How well do first-principles methods describe NH4B3H8 (Cmcm)?

Volume
- calculated, r2SCAN+rVV10: 7.2 Å³/atom
- lab: 7.75 Å³/atom (150 K, diffraction)